Calculations on tetragonal RbPd5TlTe2 [P4/mmm, #123] with r²SCAN yield a volume of 22.8 Å³ per atom.

Calculations on hexagonal BaAl4S7 [P63mc, #186] with r²SCAN yield a volume of 22.8 Å³ per atom. In experiments on BaAl4S7 (Pmn21), the volume is 22.61 Å³/atom (293 K, diffraction).

Calculations on cubic ZrRhSb [F-43m, #216] with r2SCAN+rVV10 yield a volume of 20.6 Å³ per atom.

With r²SCAN, we obtain for trigonal Sn12As2P7 [P3m1, #156] a volume of 23.7 Å³ per atom.